formula, space group, system, functional, result, observed
Rb5LaO4, Pmmn, -, r2SCAN, computed direct band gap 1.86 eV, -
BaCaF4, Cmc21, -, r2SCAN, mean atomic volume 17.6 A^3/atom, -
KAsS2, Cc, -, r2SCAN+rVV10, mean atomic volume 30.7 A^3/atom, -
RaBiO2Br, Cmcm, -, DD-r2SCANH with spin-orbit coupling, "smallest vertical gap relative to the band gap Eg, both from DD-r2SCANH 0.04 eV", -
TaPt2, Immm, -, PBEsol with the coupling to phonons, Sommerfeld coefficient 5.01 mJ/(mol K²), -
Sr4CaO(O2)4, I4/mmm, -, "PBEsol, on the structure from HSE06, of the electrons alone, at long wavelengths", n_PBEsol 1.863; birefringence at the GGA-PBEsol level 0.059, -
Nb4Tc3Pd, Im-3m, -, r2SCAN+rVV10, calculated density 9.99 g/cm3; energy relative to the most stable decomposition products 125 meV per atom; atomisation energy per atom 6.72 eV/atom; N(EF) 0.81 per eV per atom, -
TmOBr, R-3m, -, vdW-DF-cx, calculated density 7.38 g/cm3; energy relative to the most stable decomposition products 6 meV per atom, -
KHg3, Pm-3m, -, r2SCAN, magnetic moment per atom 0.00 Bohr magnetons per atom, -
AlAsO4, I-4, -, HSE06, computed E_gap 6.61 eV, -
MgAl2, I4/mmm, -, r2SCAN, solar-weighted absorptance of a planar surface 13 %; −ε′/ε″ (633 nm) 1.48; R(633 nm) 86 %; luminous transmittance in daylight (10 nm film) 10 %; reflectance difference between polarizations at 633 nm 15 points; intermediate-to-maximum principal plasma frequency ratio 1, -
Mg2Te3O8, C2/c, -, HSE06, magnetic moment per atom 0.00 Bohr magnetons per atom, -
LiHfSe2, R-3m, -, "r2SCAN+rVV10, from the optical spectrum", "ωp,intra 4.29 eV", -
Sc2B2O5F2, Cmmm, -, r2SCAN, E_f -3.33 eV/atom, -
LaNi2N2, I-4m2, -, r2SCAN, calculated density 6.52 g/cm3; energy relative to the most stable decomposition products 183 meV per atom; atomisation energy per atom 5.00 eV/atom; N(EF) 0.59 per eV per atom, -
BiSBr, Pmmn, no spin, r2SCAN+rVV10, E_f -0.59 eV/atom, "BiSBr (Pnma): formation enthalpy = -168 kJ/mol (give or take 0.02, at 298 K, from decomposition pressures)"